AuAgGa2 (Fm-3m, cubic) by MACE-MPA-0 (machine-learned potential) → atomic volume 18 Å3/atom
rhombohedral PbZrO3 (R3m, rhombohedral) by DFT (LDA) → atomic volume 14 Å3/atom; vs measured: PbZrO3 (Pbam): volume 14.27 Å³/atom (100 K, diffraction)
HfReS2Te2 (Imm2, orthorhombic), (001) biaxial strain, ε = +1% by PET-MAD-S 1.6 (machine-learned potential) → atomic volume 25 Å3/atom
HfZrS2Se2 (P-3m1, trigonal), under uniaxial strain of +3% in the [1-100] direction by DFT (LDA) → atomic volume 23 Å3/atom
K2Mn2Ta4O13 (C2/m, monoclinic) by PBE+U → atomic volume 15 Å3/atom
RuCo4Ni2 (Cm, monoclinic), (010) biaxial strain, ε = +0.8% by PET-OMat-S (machine-learned potential) → atomic volume 11 Å3/atom
Pb2HfTiO6 (P4mm, tetragonal), under an applied pressure of 5 GPa by DFT-PBE → atomic volume 13 Å3/atom
Hf2Zn (I4/mmm) by DFT (LDA) → atomic volume 18 Å3/atom
Pb3SnZr2O9 (Cmmm, orthorhombic), under an applied pressure of 12 GPa by MACE-MPA-0 (machine-learned potential) → atomic volume 14 Å3/atom
NiVO3 (Cmcm) by DFT-PBEsol (remark: doubtful) → atomic volume 13 Å3/atom
ordered Mg0.5Zn0.5O (P3m1, trigonal) by rigid-ion Morse (force field) → atomic volume 12 Å3/atom
Zn2InAlO5 (P63/mmc, hexagonal) by DFT-PBEsol → atomic volume 11 Å3/atom
AgScSSe (Cc, monoclinic) by DFT (LDA) → atomic volume 24 Å3/atom
La3In4Cl (I4/mcm, tetragonal) by DFT-PBEsol → atomic volume 27 Å3/atom
Ti4CN3 (R-3m), -4.5% biaxial strain in the (0001) plane by GFN1-xTB (tight binding) → atomic volume 9 Å3/atom
2H-Si0.5Ge0.5 by GFN1-xTB (tight binding) → atomic volume 23 Å3/atom
MoCr3O8 (P2/m, monoclinic), under uniaxial strain of -2.4% in the [001] direction by DFT-PBEsol → atomic volume 10 Å3/atom
Pb2SnTi3O9 (P4/mmm, tetragonal) by DFT (LDA) → atomic volume 12 Å3/atom
BiSbTe3 (R3m, rhombohedral) by PET-MAD-S 1.6+D3(BJ) (machine-learned potential) → atomic volume 34 Å3/atom
TiWO5 (Amm2), +2.4% biaxial strain in the (010) plane by PET-OMAD-S (machine-learned potential) → atomic volume 13 Å3/atom
Ba3Al2Si2 (Immm) by DFT-PBEsol → atomic volume 30 Å3/atom; vs measured: volume 29.86 Å³/atom (diffraction)
Hf2TiCrN4 (P2/m) by DFT-PBE → atomic volume 10 Å3/atom
Cu2InAlO4 (P-3m1, trigonal), under an applied pressure of 4.5 GPa by SevenNet-l3i5+D3(BJ) (machine-learned potential) → atomic volume 11 Å3/atom
WMoS2Te2 (P-6m2) by PBE+D3(BJ) → atomic volume 20 Å3/atom
Tl2AgInCl6 (P-3m1) by DFT-PBE → atomic volume 31 Å3/atom
AuCu2AsSe3S (Cm, monoclinic), under uniaxial strain of +1.5% in the [001] direction by PET-OMAD-S (machine-learned potential) → atomic volume 21 Å3/atom
Co2AgPd (P2/m, monoclinic), under uniaxial strain of -0.5% in the [001] direction by PET-OMat-S (machine-learned potential) → atomic volume 14 Å3/atom
Ba2MgMoO6 (Fm-3m, cubic) by DFT-PBEsol → atomic volume 13 Å3/atom
B1 BaS by DFT-PBE → atomic volume 33 Å3/atom; vs measured: volume 32.58 Å³/atom (diffraction)
ScBiO3 (R3c, rhombohedral) by DFT-PBEsol → atomic volume 13 Å3/atom; vs measured: ScBiO3 (C2): volume 13.73 Å³/atom (diffraction)
ZrMoN2 (P-3m1, trigonal), P-3m1 ordering, 25% unlike pairs by DFT-PBEsol → atomic volume 11 Å3/atom
CdZnSe2 (R3m) by PBE+D3(BJ) → atomic volume 25 Å3/atom